DFT results

Hf₃Ti₂Si₃ in #193 / r2SCAN / average volume per atom: 16.9 Å3/atom
Ti₃Al₅ in #47, +1.5% isotropic strain within the (001) plane / r2SCAN / lattice parameter along the a axis: 3.960 Å / unit cell dimension b: 4.080 Å / cell parameter along the c axis: 7.987 Å / theoretical density: 3.584 g/cm^3 / mean distance to the closest neighbouring atom: 2.761 Å / shortest bond length from Ti to its first coordination sphere: 2.731 Å
PbSnSeTe in #160, P = 2 GPa / PBE (remark: doubtful: the gap is so narrow that the bands may be crossed or inverted) / calculated band gap: 0.02 eV
InAlO3 in C2/m, at 4 GPa / SevenNet-l3i5+D3(BJ) (machine-learned potential) / average volume per atom: 11.7 Å3/atom
Co₂Ni₂Mn in #166 / PET-OMat-S (machine-learned potential) (remark: without LO-TO splitting) / highest optical phonon frequency at Γ: 273 1/cm
HfTaN₂ in #164 / PBE / lattice parameter along the a axis: 3.013 Å / cell parameter along the c axis: 5.861 Å / theoretical density: 13.96 g/cm^3 / mean distance to the closest neighbouring atom: 2.258 Å
Rb2MnS2 in Ibam / PBE / largest on-site spin moment: 4.120 μB
TiMoS₃ in #11, -0.75% isotropic strain within the (001) plane / MACE-MPA-0 (machine-learned potential) / E_strain: 1.090 meV atom⁻¹ / direction-averaged in-plane stress σip (positive for tension): -1.379 GPa
ringwoodite (dimagnesium silicate) / PBE / average volume per atom: 9.6 Å3/atom [observed: volume = 9.36 Å³/atom (diffraction)]
monoclinic HfO2 in P21/c, +3% biaxial strain in the (001) plane / PBEsol / me*: 1.41 m0
InAl₅N₆ in #156, -0.8% isotropic strain within the (0001) plane / PET-OMAD-S (machine-learned potential) / average volume per atom: 11.1 Å3/atom
ZrTiO₄ (zirconium titanate) in #65, -2% isotropic strain within the (001) plane / PBE / hole effective mass mh* harmonically averaged over directions: 1.939 m0 / E_strain: 10.65 meV atom⁻¹ / direction-averaged in-plane stress σip (positive for tension): -7.052 GPa
CoNiCu2 in P3m1, -2.4% biaxial strain in the (0001) plane, other dimensions held / PBE / density of electronic states g(E) within roughly 0.2 eV on either side of the Fermi level: 0.633 states/eV per atom / degree of spin polarisation around EF: -33.98 % / largest on-site spin moment: 1.633 μB
ScInN₂ in #123 / PBE / average volume per atom: 12.3 Å3/atom
L12 Pt₃Fe in #221 / SevenNet-l3i5 (machine-learned potential) (remark: not the ground state) / VRH shear modulus G: 102.4 GPa / Hill Young's modulus EH: 276.1 GPa / elastic stiffness coefficient c11: 400.8 GPa / elastic stiffness coefficient c12: 252.4 GPa / elastic stiffness coefficient c44: 127.1 GPa / VRH Poisson's ratio: 0.348
In₄P₃As in #38 / PBEsol / theoretical density: 4.995 g/cm^3 / mean distance to the closest neighbouring atom: 2.556 Å / lattice parameter along the a axis: 4.195 Å / unit cell dimension b: 8.388 Å / cell parameter along the c axis: 11.85 Å / mean bond length between the In site and its 4 nearest neighbours: 2.568 Å
MnFeCoNi in P2/m / MEAM (force field) / VRH shear modulus G: 64.67 GPa / Hill Young's modulus EH: 173.5 GPa / VRH Poisson's ratio: 0.342 / longitudinal acoustic velocity (polycrystalline average): 5.708 km s⁻¹ / transverse acoustic velocity vT in polycrystalline form: 2.800 km s⁻¹ / elastic Debye temperature θD: 414.8 K [observed: MnFeCoNi (Fm-3m): shear modulus = 77 GPa (polycrystal), Poisson's ratio = 0.22 (polycrystal)]
matlockite-type yttrium oxide chloride / MACE-MPA-0 (machine-learned potential) / average volume per atom: 16.9 Å3/atom [observed: volume = 16.75 Å³/atom (diffraction)]
Sn₅GeSi₄ in #160 / PET-MAD-S 1.6 (machine-learned potential) / VRH shear modulus G: 26.41 GPa / Hill Young's modulus EH: 68.29 GPa / elastic stiffness coefficient c11: 88.32 GPa / elastic stiffness coefficient c12: 34.44 GPa / elastic stiffness coefficient c13: 34.60 GPa / elastic stiffness coefficient c33: 114.1 GPa
InGa₂PBi₂ in #119 / MACE-MPA-0 (machine-learned potential) (remark: doubtful: it relaxed to a cell whose proportions differ from the given one's by over 8%; without LO-TO splitting) / highest optical phonon frequency at Γ: 284 1/cm
In₃AlP₃As in #39, uniaxially strained by -1% along [010] / SevenNet-0 (machine-learned potential) / E_strain: 0.585 meV atom⁻¹ / stress along the uniaxial loading direction (positive for tension): -0.736 GPa
TiAl₃C₃ in #194, -2% isotropic strain within the (0001) plane / PBE (remark: doubtful: the average over energy may be far from the value at the Fermi level itself, and can even change the other way) / density of electronic states g(E) within roughly 0.4 eV on either side of the Fermi level: 0.208 states/eV per atom
GaAlNP in #156 / PET-OMAD-S (machine-learned potential) / VRH shear modulus G: 51.78 GPa / Hill Young's modulus EH: 134.6 GPa / elastic stiffness coefficient c11: 169.5 GPa / elastic stiffness coefficient c12: 73.86 GPa / elastic stiffness coefficient c13: 72.24 GPa / elastic stiffness coefficient c33: 244.9 GPa
Zn₃AlGaO₆ in #160 / PBE / formation energy from the elements: -1.86 eV atom⁻¹
NaYNi₄Si₂ in #187 / PBEsol / density of electronic states g(E) within roughly 0.2 eV on either side of the Fermi level: 0.596 states/eV per atom
La₄MnFe₃Si₄ in #115, +3% isotropic strain within the (110) plane / PBEsol / magnetic moment: 0.13 μB per atom
Zn4S3O in P3m1, +2% biaxial strain in the (0001) plane / PBE / calculated band gap: 1.03 eV
Ge5Si9 in R3m, -1% biaxial strain in the (10-10) plane / Tersoff (force field) / E_strain: 2.440 meV atom⁻¹ / direction-averaged in-plane stress σip (positive for tension): -1.905 GPa
W₂Al in #136, +1% (110) biaxial strain, out-of-plane dimension fixed / PBE / density of electronic states g(E) within roughly 0.4 eV on either side of the Fermi level: 0.548 states/eV per atom / E_strain: 5.256 meV atom⁻¹ / direction-averaged in-plane stress σip (positive for tension): 5.298 GPa
GeSi₅ in #51, uniaxially strained by -2.4% along [010] / PBEsol (remark: doubtful: the gap is so narrow that the bands may be inverted) / hole effective mass mh* harmonically averaged over directions: 0.198 m0
CsCl-type AlRu, ε = -3% along [111], all other strain components zero / PBEsol / calculated band gap: 0.00 eV [observed: unstrained AlRu (Pm-3m): band gap = 0 eV (metallic, no gap)]
Hf3ZrO8 in Amm2, -0.8% uniaxial strain along [010] / PET-OMAD-S (machine-learned potential) / E_strain: 0.547 meV atom⁻¹ / stress along the uniaxial loading direction (positive for tension): -1.997 GPa